{"formula": "SbF3", "sg": "C2/c", "xc": "r2SCAN+rVV10", "V/N [Å3/atom]": 17.4, "experiment": "SbF3 (Ama2): volume = 16.76 Å³/atom (diffraction)"}
{"formula": "rhombohedral lithium fluoride (LiF)", "sg": "#160", "xc": "r²SCAN", "V/N [Å3/atom]": 9.3, "experiment": "LiF (Fm-3m): volume = 8.17 Å³/atom (diffraction)"}
{"formula": "tetragonal AuI₂Br", "sg": "#140", "xc": "r2SCAN+rVV10", "V/N [Å3/atom]": 36.5}
{"formula": "monoclinic ReAlSi", "sg": "#5", "xc": "r2SCAN+rVV10", "V/N [Å3/atom]": 13.4}
{"formula": "tetragonal Sr₂FeH₅F", "sg": "#107", "xc": "r2SCAN+rVV10", "V/N [Å3/atom]": 11.2}
{"formula": "rhombohedral titanium diselenide (TiSe₂)", "sg": "#166", "xc": "r²SCAN", "V/N [Å3/atom]": 25.6, "experiment": "TiSe2 (P-3m1): volume = 21.60 Å³/atom (diffraction)"}
{"formula": "rhombohedral bismuth oxyiodide (BiOI)", "sg": "#166", "xc": "r2SCAN+rVV10", "V/N [Å3/atom]": 25.4, "experiment": "BiOI (P4/nmm): volume = 24.16 Å³/atom (diffraction)"}
{"formula": "LaCuOSe", "sg": "P4/nmm", "xc": "HSE06+D3", "V/N [Å3/atom]": 17.2, "experiment": "volume = 18.19 Å³/atom (diffraction)"}
{"formula": "orthorhombic KPH₂S₄", "sg": "#43", "xc": "r2SCAN+rVV10", "V/N [Å3/atom]": 22.0}
{"formula": "Sn2Sb2Te3Se2", "sg": "P-3m1", "xc": "r2SCAN+rVV10", "V/N [Å3/atom]": 30.4}
{"formula": "hexagonal Ca₂GaGe₃", "sg": "#194", "xc": "r²SCAN", "V/N [Å3/atom]": 22.7}
{"formula": "hexagonal Ti₃C₂N", "sg": "#194", "xc": "r²SCAN", "V/N [Å3/atom]": 10.1}
{"formula": "trigonal PdTeSe", "sg": "#164", "xc": "r2SCAN+rVV10", "V/N [Å3/atom]": 22.2}
{"formula": "HfIr2Zn", "sg": "Fm-3m", "xc": "r²SCAN", "V/N [Å3/atom]": 15.4}
{"formula": "tetragonal LiScSe₂", "sg": "#141", "xc": "r²SCAN", "V/N [Å3/atom]": 20.5}
{"formula": "Cs2AgInP2", "sg": "Ibam", "xc": "r2SCAN+rVV10", "V/N [Å3/atom]": 30.8}
{"formula": "hexagonal WMoS₄", "sg": "#187", "xc": "r2SCAN+D4", "V/N [Å3/atom]": 19.9}
{"formula": "K2NiF4-type Sr₂MnO₄", "xc": "r2SCAN+U", "V/N [Å3/atom]": 12.8, "experiment": "volume = 12.80 Å³/atom (diffraction)"}
{"formula": "orthorhombic KCu₄S₃", "sg": "#63", "xc": "GGA-PBE", "V/N [Å3/atom]": 19.5}
{"formula": "rhombohedral Ca₂CuFeO₆", "sg": "#148", "xc": "r2SCAN+U", "V/N [Å3/atom]": 10.5}
{"formula": "trigonal Ni₂ZrN₂", "sg": "#164", "xc": "r²SCAN", "V/N [Å3/atom]": 10.6}
{"formula": "orthorhombic K₂NiS₂", "sg": "#36", "xc": "r2SCAN+rVV10", "V/N [Å3/atom]": 22.8}
{"formula": "cubic LiAg₆In", "sg": "#225", "xc": "GGA-PBEsol", "V/N [Å3/atom]": 16.9}
{"formula": "orthorhombic HgICl", "sg": "#59", "xc": "r2SCAN+D4", "V/N [Å3/atom]": 33.7}
{"formula": "tetragonal Pt₅InGe", "sg": "#123", "xc": "r²SCAN", "V/N [Å3/atom]": 16.3}
{"formula": "orthorhombic BaRhIn₂", "sg": "#63", "xc": "r²SCAN", "V/N [Å3/atom]": 26.2}
{"formula": "hexagonal KHf₃Bi₅", "sg": "#191", "case": "spin-paired calculation", "xc": "r2SCAN+rVV10", "V/N [Å3/atom]": 31.8}
{"formula": "ScAl3(BO3)4", "sg": "R32", "xc": "r²SCAN", "V/N [Å3/atom]": 8.7}
{"formula": "triclinic PNS₂", "sg": "#1", "xc": "r2SCAN+rVV10", "V/N [Å3/atom]": 19.3}
{"formula": "cubic Sc₂RuPd", "sg": "#225", "xc": "GGA-PBEsol", "V/N [Å3/atom]": 16.5}
{"formula": "orthorhombic CuAlSbI", "sg": "#25", "xc": "HSE06", "V/N [Å3/atom]": 29.8}
{"formula": "Na5CuO2S", "sg": "P4/mmm", "xc": "r²SCAN", "V/N [Å3/atom]": 18.4, "experiment": "volume = 18.84 Å³/atom (diffraction)"}